| crystal | space group | case | method | remark | maximum zone-center phonon frequency (no LO-TO splitting) [cm⁻¹] | expt. |
|---|---|---|---|---|---|---|
| SiGe | P3m1, no. 156 | - | DFT (PBEsol) | without LO-TO splitting | 476 | Si0.5Ge0.5 (diamond-type random alloy, Fd-3m): highest zone-centre phonon 490 cm⁻¹ (film, 300 K, Raman scattering) |
| Sn3PtS8 | R-3m | +0.8% biaxial strain in the (0001) plane | PET-OMAD-S (machine-learned potential) | without LO-TO splitting | 324 | - |
| Li₄AuCuSb₂ | R3m, no. 160 | (0001) biaxial strain, ε∥ = +3%, ε⊥ = 0 | PET-OMat-S (machine-learned potential) | without LO-TO splitting | 354 | - |
| L10 PtZn | P4/mmm, no. 123 | (001) biaxial strain, ε∥ = +1%, ε⊥ = 0 | DFT (PBE) | without LO-TO splitting | 181 | - |
| Al₃GaP₄ | P4̄3m, no. 215 | under uniaxial strain of -0.75% in the [001] direction | DFT (PBEsol) | without LO-TO splitting | 435 | - |
| TiAs (titanium monoarsenide) | Fm3̄m, no. 225 | (001) biaxial strain, ε∥ = -4.5%, ε⊥ = 0 | optB88-vdW | without LO-TO splitting | 336 | - |
| Lu₂NbVO₈ | I4̄, no. 82 | - | SevenNet-0 (machine-learned potential) | without LO-TO splitting | 779 | - |
| PtHg₂ | P4/mmm, no. 123 | under uniaxial strain of -3% in the [110] direction | PET-MAD-S 1.6 (machine-learned potential) | without LO-TO splitting | 168 | - |
| orthorhombic sodium borofluoride | - | (001) in-plane biaxial strain of +1% | DFT (PBE) | without LO-TO splitting | 1052 | - |
| HfTi3CN | Amm2 | - | PET-OMAD-S (machine-learned potential) | without LO-TO splitting | 664 | - |
| Si3C5 | P-43m | -2.25% biaxial strain in the (001) plane, other dimensions held | Tersoff (force field) | without LO-TO splitting | 2571 | - |
| 2H-aluminium nitride | - | under uniaxial strain of -0.5% in the [0001] direction | DFT (PBEsol) | without LO-TO splitting | 718 | AlN (F-43m): highest zone-centre phonon 646 cm⁻¹ (film, infrared spectroscopic ellipsometry) |